Relaxed structures from a DFT study of Se on O's site in HfZrO4 (Cmmm)

They can include metastable forms and reference structures, such as a clean host or a free molecule. Learned potentials proposed many of the starting structures, and made any amorphous part.

A periodic cell (Hf24O95SeZr24, charge +6), relaxed in r2SCAN:
144
Lattice="-13.71 0 0 -6.855 -6.8707 9.7154 -6.855 6.8707 9.7154" pbc="T T T"
O -1.978 0.025 0.081
Zr -3.507 -0.034 1.533
Zr -10.087 0.118 1.58
Hf -12.34 -1.469 3.213
O -8.846 -0.025 3.241
Hf -6.78 -0.002 3.232
O -4.7 -0.01 3.238
O -11.466 0.274 3.228
Se -14.364 1.21 3.228
O -15.72 0.218 3.292
O -10.576 -2.044 4.661
O -17.129 -2.115 4.848
O -13.539 -1.419 4.817
O -6.777 -1.353 4.836
O -13.867 1.366 4.845
Zr -10.114 0.12 4.898
O -6.853 1.284 4.881
O -17.129 2.088 4.873
O -10.212 2.158 4.89
Zr -6.88 3.407 4.855
Zr -3.529 -0.027 4.969
O -8.236 -3.387 6.44
O -11.608 0.043 6.424
O -5.478 3.414 6.427
O -15.006 3.46 6.427
O -12.401 -3.48 6.462
O -5.544 -3.492 6.504
Hf -17.185 -3.438 6.49
Hf -10.349 -3.375 6.481
O -15.761 -0.051 6.451
Hf -13.675 -0.135 6.513
O -8.904 -0.084 6.517
Hf -6.842 -0.099 6.458
O -4.766 -0.001 6.537
Hf -17.104 3.447 6.456
O -12.337 3.417 6.543
Hf -10.22 3.488 6.521
O -8.177 3.45 6.476
O -15.087 -3.42 6.561
O -6.848 1.278 8.049
Zr -6.776 3.337 8.036
O -6.791 5.474 8.016
O -13.694 -5.578 8.117
O -6.858 -5.636 8.108
O -17.132 -4.752 8.105
O -10.238 -4.724 8.063
Zr -13.641 -3.481 8.135
Zr -6.941 -3.528 8.063
O -17.158 -2.095 8.088
O -10.297 -2.112 8.116
O -13.653 -1.353 8.089
O -6.846 -1.392 8.124
Zr -17.071 0.021 8.141
Zr -10.316 0.011 8.118
O -13.73 1.275 8.053
O -10.275 2.121 8.083
O -17.105 2.152 8.125
O -17.182 4.769 8.09
O -10.261 4.789 8.119
O -13.681 5.503 8.095
Zr -13.806 3.378 8.155
Hf -6.847 0.009 9.627
O -8.226 3.453 9.611
Hf -6.793 6.624 9.553
O -19.207 -3.508 9.698
O -12.335 -3.45 9.749
Hf -17.09 -3.395 9.676
O -15.04 -3.411 9.703
Hf -10.255 -3.447 9.737
O -18.474 0.012 9.704
O -15.77 -0.049 9.738
Hf -13.687 -0.013 9.731
O -11.614 -0.011 9.736
O -8.921 -0.016 9.697
O -19.271 3.405 9.728
O -12.393 3.398 9.702
Hf -10.332 3.427 9.702
Hf -17.211 3.486 9.708
O -15.752 6.796 9.664
Hf -13.677 6.812 9.722
O -18.482 -6.808 9.776
O -8.138 -3.536 9.82
O -15.105 3.504 9.765
Zr -20.388 -3.156 11.236
Zr -20.782 3.31 11.24
O -13.71 -5.575 11.315
O -10.309 -4.798 11.325
O -17.045 -4.719 11.306
Zr -13.74 -3.454 11.321
O -17.248 -2.113 11.346
O -13.691 -1.345 11.326
Zr -17.138 -0.013 11.335
Zr -10.246 -0.014 11.34
O -20.586 1.309 11.292
O -13.715 1.312 11.317
O -17.118 2.123 11.283
O -10.231 2.111 11.317
Zr -13.694 3.418 11.341
O -10.246 4.755 11.344
O -13.636 5.531 11.343
O -10.167 -2.154 11.384
O -20.544 -1.253 11.36
O -20.42 5.492 11.352
O -17.442 4.835 11.53
O -21.838 -3.986 12.858
O -19.259 -3.566 12.932
O -12.384 -3.486 12.946
O -15.068 -3.423 12.949
Hf -13.69 -0.026 12.92
O -11.603 -0.008 12.945
O -19.276 3.371 12.942
Hf -10.413 -3.496 12.952
Hf -17.114 -3.432 12.952
O -22.606 0.029 12.95
O -15.794 0.006 12.95
Hf -20.548 0.125 12.975
O -18.483 0.079 12.954
Hf -17.042 3.242 12.955
O -21.934 3.406 12.959
O -12.367 3.398 12.952
Hf -10.317 3.403 12.956
O -15.057 3.456 12.956
O -23.895 -2.148 14.511
O -20.544 -1.298 14.523
O -13.689 -1.348 14.538
O -13.71 1.312 14.544
O -17.239 -2.112 14.558
Zr -23.956 -0.013 14.556
Zr -17.134 -0.014 14.569
O -20.568 1.302 14.627
O -23.952 2.11 14.589
O -17.115 2.121 14.624
Zr -13.69 3.414 14.574
Zr -20.369 -3.257 14.715
Zr -20.757 3.321 14.666
Hf -13.678 -0.004 16.096
O -22.629 -0.025 16.206
O -18.455 0.002 16.218
O -15.76 -0.045 16.163
O -11.609 -0.012 16.16
Hf -20.548 -0.02 16.271
Zr -24.012 0.017 17.78
Zr -17.056 0.032 17.767
O -18.442 -0.006 19.386

A periodic cell (Hf24O95SeZr24, charge +5, atomic moments summing to 0.8 μB), relaxed in r2SCAN:
144
Lattice="-13.71 0 0 -6.855 -6.8707 9.7154 -6.855 6.8707 9.7154" pbc="T T T"
O -1.968 0.016 0.07
Zr -3.485 -0.006 1.54
Zr -10.074 0.116 1.576
Hf -12.333 -1.468 3.221
O -8.836 -0.03 3.237
Hf -6.769 0.009 3.232
O -4.691 0.001 3.236
O -11.446 0.276 3.229
Se -14.145 0.806 3.225
O -15.712 0.144 3.268
O -10.586 -2.035 4.649
O -6.781 -1.347 4.836
O -13.893 1.345 4.83
Zr -6.871 3.418 4.838
Zr -6.851 -3.445 4.871
O -3.431 -2.1 4.853
O -13.518 -1.437 4.851
Zr -10.094 0.123 4.899
O -6.855 1.285 4.879
O -17.121 2.103 4.868
O -10.208 2.154 4.882
Zr -3.499 -0.001 4.957
O -11.599 0.048 6.419
O -5.505 3.395 6.441
O -12.414 -3.489 6.469
O -5.548 -3.49 6.501
Hf -17.196 -3.43 6.487
Hf -10.356 -3.389 6.491
O -8.241 -3.389 6.458
O -15.755 -0.053 6.46
Hf -13.663 -0.119 6.526
O -8.896 -0.083 6.522
Hf -6.83 -0.09 6.458
O -4.756 0.012 6.521
O -12.385 3.402 6.467
O -8.206 3.445 6.464
Hf -17.142 3.453 6.463
O -15.056 3.466 6.455
Hf -10.283 3.483 6.502
O -15.103 -3.419 6.554
Zr -6.828 3.324 8.026
O -6.791 5.47 7.997
O -13.701 -5.575 8.112
O -6.856 -5.638 8.107
O -17.148 -4.748 8.105
O -10.261 -4.726 8.059
Zr -13.686 -3.478 8.146
Zr -6.911 -3.525 8.107
O -17.184 -2.095 8.099
O -10.325 -2.102 8.106
O -6.825 -1.392 8.115
O -13.656 -1.348 8.097
Zr -17.077 0.016 8.138
Zr -10.312 0.017 8.118
O -13.722 1.28 8.056
O -6.855 1.267 8.061
O -17.132 2.146 8.128
O -10.287 2.128 8.083
Zr -13.77 3.393 8.104
O -17.206 4.778 8.095
O -10.287 4.792 8.106
O -13.665 5.514 8.096
Hf -6.782 6.616 9.533
Hf -6.841 -0.022 9.639
O -8.24 3.464 9.621
O -12.359 -3.467 9.738
Hf -17.147 -3.404 9.693
O -15.066 -3.416 9.713
Hf -10.29 -3.432 9.733
O -18.473 0.011 9.707
O -15.771 -0.029 9.732
Hf -13.69 0.002 9.733
O -11.619 0.02 9.727
O -8.921 -0.019 9.696
O -19.282 3.397 9.717
O -12.396 3.403 9.699
Hf -10.34 3.439 9.701
Hf -17.215 3.473 9.696
O -15.107 3.504 9.739
O -15.745 6.802 9.659
Hf -13.667 6.831 9.718
O -18.475 -6.811 9.776
O -19.255 -3.539 9.765
O -8.19 -3.51 9.78
Zr -20.774 3.294 11.238
O -13.708 -5.572 11.315
O -10.271 -4.774 11.336
O -17.047 -4.725 11.313
Zr -13.731 -3.442 11.339
Zr -20.552 -3.204 11.338
O -17.207 -2.104 11.347
O -10.257 -2.116 11.339
O -13.693 -1.333 11.323
Zr -17.136 -0.017 11.334
Zr -10.257 0.002 11.336
O -20.595 1.294 11.295
O -13.72 1.321 11.318
O -17.125 2.125 11.283
O -10.231 2.128 11.318
Zr -13.709 3.435 11.321
O -10.265 4.774 11.336
O -20.398 5.47 11.322
O -13.636 5.538 11.337
O -20.528 -1.272 11.354
O -17.447 4.84 11.537
O -21.897 -3.49 12.939
O -19.246 -3.55 12.935
O -12.374 -3.475 12.946
O -15.071 -3.43 12.948
O -22.614 0.009 12.949
O -15.792 0.028 12.948
Hf -13.689 -0.012 12.917
O -11.607 0.024 12.944
O -19.284 3.371 12.941
O -12.379 3.407 12.95
Hf -17.139 -3.426 12.952
Hf -10.313 -3.448 12.955
Hf -20.55 0.089 12.972
O -18.484 0.075 12.951
Hf -17.039 3.245 12.953
O -21.937 3.431 12.955
Hf -10.331 3.43 12.954
O -15.062 3.464 12.953
O -20.529 -1.286 14.544
O -13.69 -1.337 14.537
O -13.715 1.321 14.54
Zr -20.541 -3.28 14.608
O -23.978 -2.112 14.559
O -17.201 -2.101 14.553
Zr -23.964 0.002 14.557
Zr -17.134 -0.015 14.566
O -20.576 1.297 14.613
O -23.955 2.127 14.582
O -17.122 2.125 14.62
Zr -20.758 3.308 14.668
Hf -13.681 0.006 16.09
O -22.628 -0.017 16.204
O -18.452 0.011 16.215
O -15.761 -0.026 16.164
O -11.614 0.018 16.167
Hf -20.541 -0.027 16.259
Zr -24.006 0.022 17.777
Zr -17.057 0.032 17.769
O -18.434 0.019 19.392

A periodic cell (Hf12O47SeZr12, charge +4), relaxed in r2SCAN with forces of up to 0.19 eV/Å left:
72
Lattice="6.855 -6.8707 0 -6.855 -6.8707 0 0 0 -9.7154" pbc="T T T"
O 4.86 -6.885 -9.701
O 1.355 -10.546 -9.557
O -1.971 -7.186 -9.549
Se 0.489 -11.078 -8.096
O -3.443 -9.063 -8.092
Zr -1.362 -9.077 -8.086
O 3.417 -9.015 -8.095
O 0.298 -8.02 -8.095
Zr 3.487 -6.927 -8.096
Zr -3.548 -6.802 -8.098
O -0.006 -5.444 -8.096
O -3.328 -4.792 -8.095
O 3.449 -4.796 -8.096
Zr -0.037 -3.37 -8.096
O 0.083 -1.204 -8.096
O 1.356 -10.548 -6.632
O -1.967 -7.194 -6.645
O 4.86 -6.886 -6.491
O 2.173 -6.766 -6.454
Hf 0.143 -6.721 -6.458
Hf -3.358 -3.451 -6.466
O 1.263 -3.44 -6.456
O -1.345 -3.342 -6.47
O -1.499 -10.194 -6.381
O -4.75 -6.856 -6.447
Hf 3.259 -3.631 -6.392
Hf 0.041 -0.189 -6.311
O 0.012 -12.42 -4.919
Zr -0.053 -10.281 -4.856
O 3.332 -9.056 -4.863
O -3.527 -9.042 -4.871
O 0.123 -8.21 -4.928
Zr -3.322 -6.97 -4.859
O -3.339 -4.833 -4.896
Zr 3.503 -6.946 -4.829
O -0.05 -5.561 -4.802
O 3.418 -4.828 -4.793
Zr -0.057 -3.481 -4.804
O 0.05 -1.343 -4.761
Hf 0.09 -13.615 -3.237
O 1.289 -10.398 -3.236
O -1.343 -10.276 -3.237
O -2.011 -7.036 -3.238
Hf 0.085 -6.97 -3.239
O -4.675 -6.854 -3.239
O 2.14 -6.924 -3.238
O 4.856 -6.896 -3.238
Hf -3.479 -3.554 -3.238
O 1.306 -3.488 -3.238
O -1.404 -3.416 -3.237
Hf 3.375 -3.437 -3.239
O -0.048 -5.562 -1.673
O 3.421 -4.825 -1.678
Zr -0.054 -3.482 -1.672
O 0.047 -1.342 -1.713
O 0.013 -12.418 -1.555
Zr -0.061 -10.282 -1.616
O 3.337 -9.056 -1.613
O -3.528 -9.042 -1.605
Zr -3.324 -6.969 -1.621
Zr 3.501 -6.945 -1.647
O -3.342 -4.832 -1.581
O 0.123 -8.209 -1.55
Hf 0.04 -0.189 -0.164
O -1.499 -10.184 -0.088
Hf 3.263 -3.626 -0.081
O -4.751 -6.858 -0.029
O 2.171 -6.771 -0.022
Hf 0.139 -6.727 -0.02
Hf -3.358 -3.451 -0.01
O 1.265 -3.438 -0.019
O -1.345 -3.347 -0.007

A periodic cell (Hf24O95SeZr24, charge +4), relaxed in r2SCAN with forces of up to 0.13 eV/Å left:
144
Lattice="-13.71 0 0 -6.855 -6.8707 9.7154 -6.855 6.8707 9.7154" pbc="T T T"
Hf -6.833 0.005 0.006
Zr -10.262 -0.018 1.619
Zr -3.402 -0.035 1.619
O -15.727 0.042 3.231
O -11.631 0.027 3.24
O -8.916 -0.017 3.244
Hf -6.833 0.007 3.233
O -4.735 0.021 3.242
Hf -13.676 -0.151 3.418
O -10.292 -2.117 4.846
O -6.818 -1.33 4.849
O -13.699 1.325 4.843
O -3.441 -2.14 4.871
O -13.671 -1.34 4.947
Zr -17.113 -0.05 4.869
Zr -10.247 -0.009 4.859
O -6.853 1.314 4.875
O -17.164 2.064 4.922
O -10.268 2.097 4.852
Zr -6.887 3.433 4.9
Hf -10.311 -3.433 6.434
Hf -17.163 -3.489 6.479
O -12.385 -3.462 6.464
O -5.534 -3.469 6.498
O -15.081 -3.421 6.473
O -8.203 -3.412 6.503
O -8.9 -0.074 6.485
O -15.749 -0.016 6.475
O -11.579 0.012 6.52
Hf -6.81 -0.039 6.452
O -4.742 -0.015 6.482
Hf -17.165 3.437 6.521
O -12.389 3.404 6.456
Hf -10.307 3.384 6.475
O -8.226 3.45 6.481
O -5.529 3.409 6.491
O -15.057 3.459 6.451
Hf -13.664 0.055 6.56
O -10.31 -4.806 8.033
O -6.816 5.531 8.007
O -13.708 -5.559 8.079
O -6.844 -5.545 8.111
O -17.121 -4.774 8.102
Zr -13.742 -3.442 8.054
Zr -6.915 -3.405 8.07
O -10.378 -2.159 8.093
O -17.203 -2.147 8.114
O -13.692 -1.323 8.097
Zr -10.212 -0.081 8.096
Zr -17.083 -0.016 8.083
O -13.712 1.335 8.136
O -6.907 1.335 8.058
O -17.112 2.101 8.102
O -10.213 2.066 8.128
Zr -13.701 3.445 8.118
Zr -6.872 3.405 8.092
O -10.294 4.731 8.084
O -17.147 4.754 8.108
O -13.673 5.54 8.106
O -6.766 -1.317 8.153
Hf -6.821 6.719 9.537
Hf -10.451 -3.596 9.623
O -8.359 -3.299 9.621
O -11.59 -6.85 9.712
O -18.486 -6.843 9.713
O -8.872 -6.827 9.724
O -12.438 -3.465 9.713
Hf -17.07 -3.448 9.718
O -15.066 -3.435 9.704
O -15.763 -0.04 9.726
Hf -13.706 -0.02 9.73
O -11.601 -0.003 9.687
O -18.431 0.085 9.695
Hf -20.45 0.152 9.689
Hf -17.126 3.42 9.726
O -15.045 3.444 9.719
O -12.352 3.422 9.712
Hf -10.274 3.442 9.698
O -19.227 3.461 9.702
O -8.188 3.526 9.722
O -15.771 6.852 9.711
O -19.222 -3.657 9.877
O -8.838 -0.301 9.886
O -13.709 -5.547 11.334
O -17.089 -4.776 11.335
O -10.282 -4.776 11.335
Se -20.088 -4.188 11.333
Zr -13.76 -3.45 11.335
O -10.307 -2.177 11.335
Zr -8.23 -2.204 11.338
O -17.147 -2.128 11.335
O -13.67 -1.341 11.335
O -20.288 -1.145 11.334
Zr -17.11 -0.01 11.334
Zr -10.42 0.098 11.334
O -13.662 1.309 11.334
O -20.572 1.434 11.335
O -17.117 2.105 11.335
O -10.225 2.108 11.335
Zr -13.699 3.441 11.335
Zr -20.545 3.526 11.335
O -17.149 4.747 11.335
O -10.28 4.751 11.335
O -13.671 5.551 11.335
O -20.532 5.7 11.335
O -19.222 -3.66 12.791
O -22.547 -0.305 12.781
O -15.763 -0.04 12.944
Hf -13.704 -0.019 12.939
Hf -17.126 3.42 12.944
O -21.898 3.526 12.947
Hf -10.452 -3.598 13.047
O -12.438 -3.465 12.956
Hf -17.071 -3.448 12.951
O -15.066 -3.435 12.965
O -22.069 -3.303 13.048
O -11.6 -0.001 12.983
O -18.43 0.085 12.974
Hf -20.448 0.152 12.98
O -15.045 3.445 12.95
O -12.352 3.423 12.958
Hf -10.275 3.442 12.971
O -19.227 3.46 12.968
O -20.476 -1.319 14.515
O -13.713 1.336 14.534
O -23.921 2.065 14.541
Zr -20.623 -3.41 14.599
O -10.378 -2.16 14.577
O -17.202 -2.147 14.555
O -13.692 -1.322 14.572
Zr -23.92 -0.082 14.574
Zr -17.08 -0.015 14.587
O -20.617 1.334 14.612
O -17.112 2.101 14.568
Zr -20.583 3.404 14.578
Zr -13.7 3.447 14.551
O -11.578 0.012 16.148
Hf -13.662 0.061 16.112
O -22.609 -0.076 16.184
Hf -20.519 -0.043 16.216
O -18.451 -0.016 16.187
O -15.749 -0.015 16.196
Zr -23.956 -0.01 17.81
Zr -17.112 -0.048 17.801

A periodic cell (Hf12O47SeZr12, charge +6), relaxed in r2SCAN with forces of up to 0.24 eV/Å left:
72
Lattice="6.855 -6.8707 0 -6.855 -6.8707 0 0 0 -9.7154" pbc="T T T"
O -1.359 -10.422 -9.712
O -4.874 -6.541 -9.471
O 1.348 -10.655 -9.448
Se 1.593 -12.075 -8.34
O -3.236 -9.057 -8.1
O 3.393 -8.973 -8.125
O -0.198 -8.032 -8.092
Zr 3.429 -6.83 -8.102
O 0.001 -5.493 -8.105
O -3.587 -4.817 -8.107
O 3.382 -4.757 -8.099
Zr 0.019 -3.432 -8.097
O 0.017 -1.241 -8.127
Zr -0.365 -9.936 -8.035
Zr -3.021 -7.113 -8.036
O 1.279 -10.414 -6.707
O -4.749 -6.762 -6.707
O 2.128 -6.85 -6.487
O 4.84 -6.849 -6.507
O -1.393 -3.399 -6.508
O 1.294 -3.387 -6.473
O -1.4 -10.382 -6.414
Hf 3.437 -10.113 -6.405
O -2.012 -6.799 -6.377
Hf 0.105 -6.745 -6.416
Hf 3.337 -3.5 -6.426
Hf -0.012 -0.269 -6.339
O 0.083 -12.486 -4.963
Zr 0.06 -10.363 -4.879
O -3.496 -8.915 -4.921
O 0.073 -8.252 -4.948
Zr -3.493 -6.798 -4.871
O -3.507 -4.693 -4.921
O 3.367 -8.933 -4.83
Zr 3.471 -6.79 -4.842
O 0.026 -5.584 -4.782
O 3.395 -4.716 -4.812
Zr -0.058 -3.528 -4.832
O 0.025 -1.38 -4.771
Hf 0.019 -13.651 -3.258
O -1.336 -10.323 -3.272
Hf -3.472 -10.17 -3.259
Hf 0.04 -7.041 -3.257
O -2.088 -6.878 -3.281
O 2.085 -6.882 -3.268
O 1.333 -3.44 -3.271
O 1.3 -10.398 -3.212
Hf 3.397 -10.323 -3.247
O -4.753 -6.784 -3.217
O 4.798 -6.807 -3.239
O -1.387 -3.484 -3.241
O 0.013 -1.412 -1.782
Zr -0.109 -10.384 -1.681
O 3.36 -8.925 -1.669
Zr -3.32 -6.792 -1.702
Zr 3.384 -6.775 -1.678
O -0.004 -5.609 -1.702
O 3.413 -4.699 -1.676
Zr 0.029 -3.553 -1.694
O -3.464 -8.903 -1.559
O -3.436 -4.694 -1.566
O 0.003 -12.508 -1.53
O 0.042 -8.276 -1.537
Hf -0.151 -0.334 -0.211
Hf 3.558 -10.093 -0.115
Hf 0.067 -6.769 -0.058
O 4.774 -6.889 -0.027
O -2.055 -6.786 -0.046
O 2.094 -6.836 -0.005
Hf 3.367 -3.493 -0.046
O 1.321 -3.397 -0.019
O -1.328 -3.333 -0.024

A periodic cell (Hf12O47SeZr12, charge +6), relaxed in HSE06 with forces of up to 0.31 eV/Å left:
72
Lattice="6.855 -6.8707 0 -6.855 -6.8707 0 0 0 -9.7154" pbc="T T T"
Hf -3.514 -10.215 -9.709
O 1.274 -3.448 -9.69
O -1.349 -10.259 -9.581
O -4.766 -6.766 -9.641
O 4.858 -6.837 -9.62
Zr 0.139 -9.99 -8.178
Zr 3.328 -6.882 -8.188
O -0.058 -5.529 -8.151
O 3.4 -4.759 -8.176
Zr -0.253 -3.527 -8.194
O 3.308 -8.941 -8.072
O 0.102 -8.09 -8.066
Zr -3.211 -6.711 -8.137
O -3.267 -4.682 -8.141
O 0.137 -1.368 -8.086
O -3.703 -8.908 -7.873
O -1.301 -10.852 -6.585
Se -0.674 -12.509 -6.497
O 1.258 -10.444 -6.502
Hf 3.386 -10.3 -6.473
O -1.981 -6.859 -6.48
Hf 0.074 -6.701 -6.46
O 2.156 -6.712 -6.474
O -4.587 -6.556 -6.494
Hf 3.325 -3.702 -6.475
O 1.257 -3.5 -6.497
O -1.386 -3.389 -6.472
Hf 1.384 -1.416 -6.53
O 4.817 -6.573 -6.423
O -3.69 -8.912 -5.099
O -0.192 -12.345 -4.901
O 3.289 -8.939 -4.889
O 0.083 -8.157 -4.926
O 0.175 -1.404 -4.929
Zr -3.238 -6.72 -4.826
O -0.031 -5.553 -4.784
O -3.319 -4.684 -4.809
O 3.437 -4.746 -4.773
Zr -0.201 -3.532 -4.779
Zr 0.167 -10.117 -4.721
Zr 3.305 -6.877 -4.734
O -1.344 -10.182 -3.319
O 4.798 -6.926 -3.291
O -4.745 -6.79 -3.319
O 1.301 -3.458 -3.284
Hf 0.049 -0.099 -3.305
O 1.303 -10.338 -3.163
Hf -3.493 -10.185 -3.248
Hf 3.423 -10.214 -3.186
O -2.068 -6.939 -3.191
Hf 0.007 -6.949 -3.181
O 2.111 -6.827 -3.152
O -1.365 -3.341 -3.179
O -0.015 -5.568 -1.653
O 0.101 -1.37 -1.698
O -0.051 -12.501 -1.642
Zr -0.185 -10.412 -1.601
O -3.527 -8.908 -1.606
O 3.413 -8.882 -1.601
O 0.021 -8.263 -1.584
Zr -3.495 -6.798 -1.627
Zr 3.57 -6.768 -1.615
O -3.434 -4.708 -1.625
O 3.494 -4.647 -1.624
Zr 0.075 -3.521 -1.644
Hf 3.394 -10.236 -0.053
O -2.06 -6.916 -0.064
Hf 0.025 -6.853 -0.081
O 2.132 -6.815 -0.054
O -1.373 -3.325 -0.102
Hf 0.066 -0.219 -0.137
O 1.279 -10.394 -0.008

A periodic cell (Hf12O47SeZr12, charge +5, net moment 1 μB), relaxed in HSE06 with forces of up to 0.18 eV/Å left:
72
Lattice="6.855 -6.8707 0 -6.855 -6.8707 0 0 0 -9.7154" pbc="T T T"
O 1.251 -10.413 -9.673
O 1.257 -3.458 -9.698
Hf 3.324 -3.35 -9.714
O -1.39 -10.247 -9.632
O -4.76 -6.761 -9.647
O 4.873 -6.835 -9.635
Zr 3.349 -6.86 -8.181
Zr -0.239 -3.544 -8.183
Zr 0.001 -10.034 -8.102
O 3.354 -8.92 -8.08
O 0.112 -8.114 -8.074
Zr -3.211 -6.709 -8.137
O -0.047 -5.549 -8.148
O -3.289 -4.68 -8.132
O 3.44 -4.737 -8.15
O 0.157 -1.381 -8.106
O -3.733 -8.871 -7.897
Se -0.45 -12.917 -6.52
O 1.278 -10.412 -6.499
O -1.345 -10.306 -6.491
Hf 3.364 -10.27 -6.476
O -1.974 -6.865 -6.484
Hf 0.089 -6.738 -6.462
O 2.169 -6.745 -6.477
O -4.571 -6.561 -6.489
O 4.836 -6.647 -6.455
Hf 3.489 -3.619 -6.473
O 1.257 -3.488 -6.497
O -1.39 -3.388 -6.479
Hf 1.397 -1.445 -6.509
O -3.728 -8.873 -5.07
O -0.205 -12.365 -4.934
O 3.345 -8.92 -4.882
O 0.101 -8.15 -4.904
O 0.185 -1.42 -4.891
Zr 0.009 -10.134 -4.809
Zr -3.22 -6.71 -4.828
O -0.033 -5.565 -4.796
O -3.318 -4.678 -4.823
O 3.448 -4.732 -4.794
Zr -0.213 -3.545 -4.789
Zr 3.336 -6.855 -4.75
O -1.387 -10.191 -3.274
O 4.81 -6.903 -3.28
O -4.732 -6.768 -3.319
O 1.274 -3.487 -3.276
Hf 0.064 -0.071 -3.298
O 1.263 -10.359 -3.226
Hf -3.523 -10.202 -3.24
Hf 3.36 -10.219 -3.202
Hf 0.029 -6.952 -3.187
O -2.055 -6.932 -3.183
O 2.128 -6.818 -3.168
O -1.395 -3.373 -3.182
O 0.097 -1.379 -1.715
O -0.026 -12.505 -1.639
Zr -0.124 -10.396 -1.598
O -3.555 -8.907 -1.61
O 3.377 -8.887 -1.605
O 0.056 -8.262 -1.594
Zr -3.485 -6.798 -1.627
Zr 3.568 -6.779 -1.614
O -0.01 -5.582 -1.64
O -3.459 -4.706 -1.621
O 3.44 -4.661 -1.62
Zr 0.025 -3.535 -1.642
Hf 0.077 -0.231 -0.153
O -2.052 -6.917 -0.066
Hf 0.038 -6.882 -0.069
O -1.395 -3.341 -0.088
Hf 3.347 -10.235 -0.035
O 2.141 -6.805 -0.047

A periodic cell (Hf12O47SeZr12, charge +4), relaxed in HSE06 with forces of up to 0.18 eV/Å left:
72
Lattice="6.855 -6.8707 0 -6.855 -6.8707 0 0 0 -9.7154" pbc="T T T"
O 1.245 -10.42 -9.652
O -4.756 -6.754 -9.658
O 4.875 -6.827 -9.66
O 1.258 -3.497 -9.713
O -1.401 -10.25 -9.638
Zr 3.398 -6.842 -8.158
Zr -0.225 -3.565 -8.183
O 0.155 -1.435 -8.187
Zr -0.038 -10.099 -8.069
O 3.373 -8.913 -8.088
O 0.1 -8.159 -8.085
Zr -3.216 -6.727 -8.133
O -0.026 -5.574 -8.129
O -3.298 -4.683 -8.121
O 3.428 -4.711 -8.138
O -3.753 -8.85 -7.916
Se -0.388 -12.972 -6.584
O 1.279 -10.365 -6.481
Hf 3.361 -10.257 -6.476
O -1.383 -10.172 -6.459
O -1.963 -6.88 -6.487
Hf 0.102 -6.801 -6.46
O 2.174 -6.779 -6.479
O -4.538 -6.561 -6.488
O 4.818 -6.632 -6.486
Hf 3.469 -3.558 -6.473
O -1.387 -3.383 -6.482
O 1.241 -3.432 -6.493
Hf 1.279 -1.361 -6.496
O -0.198 -12.352 -4.964
O -3.748 -8.853 -5.039
O 3.37 -8.913 -4.873
O 0.1 -8.166 -4.877
Zr -0.026 -10.167 -4.808
Zr 3.401 -6.836 -4.783
Zr -3.213 -6.721 -4.833
O -0.023 -5.582 -4.818
O -3.318 -4.678 -4.832
O 3.434 -4.708 -4.805
Zr -0.21 -3.564 -4.786
O 0.181 -1.472 -4.799
Hf -6.785 -6.899 -3.323
O 4.821 -6.88 -3.268
O -4.721 -6.749 -3.314
O 1.272 -3.533 -3.261
O 1.259 -10.36 -3.224
O -1.398 -10.2 -3.247
Hf 3.351 -10.221 -3.208
O -2.041 -6.925 -3.184
Hf 0.054 -6.941 -3.192
O 2.147 -6.811 -3.198
O -1.404 -3.407 -3.181
Hf 3.32 -3.329 -3.237
O 0.098 -1.374 -1.727
O -0.015 -12.489 -1.642
Zr -0.114 -10.389 -1.585
O -3.571 -8.899 -1.61
O 3.373 -8.892 -1.604
O 0.078 -8.263 -1.597
Zr -3.468 -6.79 -1.628
Zr 3.544 -6.778 -1.621
O -0.002 -5.59 -1.628
O -3.467 -4.703 -1.618
O 3.436 -4.662 -1.617
Zr 0.009 -3.537 -1.644
Hf 0.077 -0.225 -0.169
O -2.042 -6.916 -0.062
Hf 0.055 -6.897 -0.055
O -1.401 -3.373 -0.082
Hf 3.34 -10.24 -0.022
O 2.152 -6.802 -0.033
Hf 3.314 -3.348 0.001

A periodic cell (Hf12O47SeZr12, charge +3, net moment 1 μB), relaxed in HSE06 with forces of up to 0.17 eV/Å left:
72
Lattice="6.855 -6.8707 0 -6.855 -6.8707 0 0 0 -9.7154" pbc="T T T"
O 4.841 -6.844 -9.679
Hf 3.303 -3.364 -9.713
O 1.243 -10.413 -9.642
O -1.411 -10.245 -9.643
O -4.751 -6.749 -9.639
Zr 3.383 -6.844 -8.166
Zr -0.235 -3.603 -8.181
O 0.168 -1.536 -8.242
Zr -0.061 -10.109 -8.07
O 3.381 -8.92 -8.09
O 0.092 -8.164 -8.099
Zr -3.204 -6.736 -8.121
O -0.005 -5.599 -8.102
O -3.301 -4.69 -8.115
O 3.417 -4.707 -8.127
O -3.75 -8.853 -7.931
Se -0.394 -12.9 -6.872
O 4.83 -6.596 -6.565
O 1.281 -10.356 -6.492
Hf 3.357 -10.262 -6.472
O -1.4 -10.119 -6.453
O -1.958 -6.877 -6.474
O 2.186 -6.799 -6.47
O -4.525 -6.578 -6.492
Hf 3.462 -3.535 -6.465
O -1.39 -3.417 -6.475
O 1.243 -3.407 -6.485
Hf 1.23 -1.326 -6.538
Hf 0.111 -6.859 -6.434
O -3.739 -8.852 -5.026
O 3.409 -8.907 -4.888
O 0.095 -8.187 -4.864
O 0.149 -1.448 -4.85
Zr -0.033 -10.275 -4.806
Zr 3.459 -6.825 -4.801
Zr -3.225 -6.733 -4.822
O -0.009 -5.586 -4.821
O -3.362 -4.681 -4.821
O 3.453 -4.701 -4.802
Zr -0.188 -3.564 -4.787
O -0.146 -12.288 -4.689
Hf -6.785 -6.871 -3.345
O -4.704 -6.794 -3.296
O 1.276 -3.502 -3.265
O 1.275 -10.272 -3.194
Hf -3.519 -10.184 -3.231
Hf 3.349 -10.205 -3.21
O -1.411 -10.142 -3.217
Hf 0.062 -6.97 -3.202
O -2.04 -6.918 -3.178
O 4.812 -6.925 -3.247
O 2.162 -6.819 -3.237
O -1.401 -3.407 -3.191
O 0.087 -1.376 -1.662
O -0.009 -12.468 -1.62
Zr -0.107 -10.381 -1.593
O -3.579 -8.901 -1.591
O 3.375 -8.897 -1.588
O 0.082 -8.249 -1.576
Zr -3.481 -6.791 -1.618
Zr 3.53 -6.785 -1.632
O 0.009 -5.583 -1.649
O -3.484 -4.704 -1.629
O 3.437 -4.666 -1.628
Zr 0.009 -3.509 -1.642
O -2.041 -6.898 -0.062
Hf 0.053 -6.87 -0.06
O -1.412 -3.434 -0.084
Hf 0.059 -0.184 -0.136
Hf 3.333 -10.251 -0.022
O 2.141 -6.795 -0.042
O 1.26 -3.562 -0.001
